Calculations on ordered Cd0.5Zn0.5Te (space group P3m1) (-1.6% biaxial strain in the (0001) plane) with DFT-PBE (remark: without LO-TO splitting) yield a highest zone-center phonon frequency of 166 cm-1.

With PBE+U, we obtain for Eu2Ru5Ge9 (space group I4/mmm) a largest spin moment on one atom of 6.670 μB.

Calculations on PbSi5N8 (space group R-3m) (+3% biaxial strain in the (0001) plane) with DFT (LDA) yield a calculated smallest direct gap of 0.829 eV.

Calculations on AlGe2TaO6 (space group Fm-3m) with DFT (LDA) yield a volume of 11 Å³/atom.

Calculations on MoReTe4 (space group P-6m2) with PBE+D3(BJ) yield a formation energy of 0.0 eV/atom.

With DFT-PBEsol, we obtain for PbVN2 (space group R-3m) a lattice constant a of 2.991 Å, a lattice constant c of 19.41 Å, a density of 9.481 g/cm³, a mean distance to the nearest neighbour of 2.208 Å, a shortest distance from N to its first shell of neighbours of 2.012 Å and a longest distance from N to its first shell of neighbours of 2.012 Å.

With GW (G0W0 from PBE), we obtain for HfSiO4 (hafnium orthosilicate) (space group F-43m) a calculated band gap of 6.9 eV. In experiments on HfSiO4 (amorphous), the band gap is 6.0 eV.

Calculations on ordered ZnS0.5Se0.5 (space group F-43m) with DFT-PBE yield a volume of 22 Å³/atom.

With WC, we obtain for ordered Hf0.5Zr0.5O2 (space group P21) a calculated smallest direct gap of 3.710 eV.

With DFT-PBE, we obtain for ScTaO4 (scandium tantalate) (space group P-4m2) (at 10 GPa) a hole mass (harmonic mean over directions) of 1.096 m_e.

With PBE+U, we obtain for Gd3RuAu5 (space group R-3) a largest spin moment on one atom of 6.930 μB.

With revTPSS, we obtain for Al2B3N4P (space group Imm2) (+1.12% shear strain between [001] and [100]) (remark: doubtful) a hole mass (harmonic mean over directions) of 0.403 m_e.

Calculations on CeNi4Cd (space group F-43m) (+1.5% uniaxial strain along [001]) with DFT-PBE yield a lowest optical phonon at the zone centre (negative if imaginary) of 103.1 cm⁻¹.

Calculations on ordered In0.5GaAl0.5O3 (space group Cm) (+1.5% biaxial strain in the (010) plane) with HSE06@PBE yield a calculated band gap of 3.4 eV.

Calculations on Sr2ZnMoO6 (space group Fm-3m) with LAK (remark: doubtful) yield a hole mass (harmonic mean over directions) of 0.742 m_e.

Calculations on CaMg2Sb2 (space group P-3m1) (on the lattice of CaMg2Bi2) with MACE-MPA-0+D3(BJ) (machine-learned potential) yield an elastic constant C44 of 26.00 GPa, a Poisson's ratio (Hill average) of 0.226, a longitudinal speed of sound in a polycrystal of 4.220 km/s, a transverse speed of sound in a polycrystal of 2.512 km/s and an elastic Debye temperature of 268.8 K. Experimentally, unstrained CaMg2Sb2 (P-3m1) has a longitudinal speed of sound of 4.33 km/s (polycrystal) and a transverse speed of sound of 2.716 km/s (polycrystal).